Simulation summary

* cubic Ag2 Na1 [Fd-3m]: linear response in PBEsol electron-phonon coupling constant 0.18
* HgSnS3 [C2221]: r²SCAN+rVV10 net spin moment 0.00 Bohr magnetons per atom
* trigonal I4 Pt1 Te2 Zn2 [P-3m1]: r²SCAN, averaged at 300 K average hole effective mass 1.08 mₑ
* orthorhombic Ag3 Sb1 [Pmm2]: anisotropic Eliashberg theory in PBEsol superconducting critical temperature Tc (anisotropic Migdal–Eliashberg) 1.2 K
* monoclinic In2 Se2 Te1 [Cc]: r²SCAN+rVV10 formation enthalpy -0.57 eV per atom
* orthorhombic F4 O1 Rb3 Sc1 [Immm]: DFT-r2SCAN D_calc 3.91 g/cm³, cohesive energy 4.65 eV per atom
* RbLaTa2O7 [P4/mmm]: DFT-r2SCAN D_calc 6.87 g/cm³, decomposition energy (negative if stable) 14 meV per atom, cohesive energy 6.88 eV per atom
* LiNiZnSi [F-43m]: DFT-PBEsol ρph(300 K) along the most conductive axis 7.85 μΩ cm, ratio of the resistivity along the least conductive direction to that along the most conductive 1.00, phonon contribution to the electrical resistivity at 77 K (Ziman formula) 1.11 μΩ cm, phonon-limited TCR at room temperature 0.38 % per K, electron mean free time in the Drude model at room temperature 13.2 fs, plasma frequency (PBEsol) 6.88 eV
* LiCrSe2 [I41/amd]: r²SCAN+rVV10 mean atomic volume 18.2 Å³/atom
* orthorhombic Ag2 Bi1 Pb1 Rb4 [Amm2]: r²SCAN+rVV10 formation enthalpy -0.23 eV per atom
* rhombohedral Cl3 Cs1 Sn1 [R3c]: DFT-HSE06 calculated smallest direct gap 3.47 eV [expt.: Cl3 Cs1 Sn1 (Pm-3m): optical gap 2.83 eV (at room temperature, by diffuse reflectance, on a powder)]
* hexagonal Ni2 Pr1 Pt3 [P6/mmm]: DFT-r2SCAN mean atomic volume 16.6 Å³/atom
* orthorhombic Al1 Hg2 Li2 P3 [Imm2]: DFT-r2SCAN mean atomic volume 19.3 Å³/atom
* monoclinic F1 H3 O1 [Cc]: r²SCAN+rVV10 net spin moment 0.00 Bohr magnetons per atom
* triclinic Br5 Ca1 Cl1 Ga2 [P1]: r²SCAN+rVV10 formation enthalpy -1.39 eV per atom
* tetragonal La1 Li1 O2 [P4/nmm]: r²SCAN+rVV10 D_calc 5.70 g/cm³, decomposition energy (negative if stable) 228 meV per atom, cohesive energy 5.75 eV per atom
* tetragonal H2 Pt1 Ti2 [I4/mmm]: DFT-r2SCAN (remark: the magnetic order is undecided) maximum local magnetic moment 0.27 Bohr magnetons, saturation magnetic polarisation Js 0.21 T, absolute spin polarisation at the Fermi level 24 %, magnetic energy difference ΔE = E_other − EFM (lowest-energy other order) 1 meV per magnetic atom
* trigonal In2 Mg1 [P-3m1]: phonons alone in r²SCAN, at 300 K r2SCAN electron mean free path at room temperature 8.8 nm
* cubic Nb6 Re1 Rh1 [Pm-3]: DFT-r2SCAN mean atomic volume 17.2 Å³/atom
* monoclinic Cl2 H1 Na1 [C2/m]: r²SCAN+rVV10 D_calc 1.85 g/cm³, decomposition energy (negative if stable) 36 meV per atom, cohesive energy 2.88 eV per atom
* monoclinic Cl7 Li3 Pb2 [C2/m]: r²SCAN+rVV10 formation enthalpy -1.78 eV per atom
* tetragonal As1 Na1 Ru1 [P4/nmm]: DFT-PBE net spin moment 0.00 Bohr magnetons per atom
* cubic K2LiAlF6 [Fm-3m]: DFT-r2SCAN formation enthalpy -3.49 eV per atom
* hexagonal B2 Pb1 Rh3 [P6/mmm]: r²SCAN+rVV10 net transport spin polarization along the majority-spin direction 0.0 %, square root of the Fermi-surface average of v_F² 3.94 10⁵ m/s, ħω_p (minimum over directions) 2.68 eV, ρλ 16.2 10⁻¹⁶ Ω m², minimum ρλ over the transport axes 8.6 10⁻¹⁶ Ω m², resistivity times electron mean free path along the axis where the product is largest 28.5 10⁻¹⁶ Ω m²
* orthorhombic Ni1 Ta1 Te5 [Cmcm]: r²SCAN+rVV10 free-carrier plasma frequency along the direction where it is highest 4.13 eV, average basal-plane plasma frequency ωpl 3.52 eV
* tetragonal ordered Na0.5Li2.5Sb [P-4m2]: r²SCAN, of the electrons alone, at long wavelengths RI 2.928, optical anisotropy Δn 0.005
* hexagonal As1 Bi3 Zr5 [P63/mcm]: a learned potential, quasi-harmonic to first order, on a structure that the potential relaxed and DFT didn't coefficient of linear thermal expansion parallel to c at room temperature (machine learning force field) 15.5 ppm/K
* trigonal Ca2 F6 Hg1 [P-3m1], temperature: 300: r²SCAN+rVV10 four-phonon (4ph) share of scattering among the phonons responsible for heat transport at room temperature from the Peierls–Boltzmann equation in r2SCAN 9 %, r2SCAN BTE mean free path Λ50 at 50% thermal conductivity accumulation at room temperature 7.3 nm
* rhombohedral Ge1 In2 Se2 Sn1 [R3m]: r²SCAN+rVV10 formation enthalpy -0.41 eV per atom
* SrLaH4 [P4/mmm]: DFT-r2SCAN D_calc 4.05 g/cm³, decomposition energy (negative if stable) 34 meV per atom, cohesive energy 3.18 eV per atom, DOS at the Fermi level 0.31 per eV per atom
* tetragonal Cs2 I6 Pd1 [I4/mmm]: r²SCAN+rVV10 electron effective mass 0.19 mₑ
* trigonal Ba3 S5 Tl4 [P-3m1]: DFT-HSE06 calculated band gap Eg 1.49 eV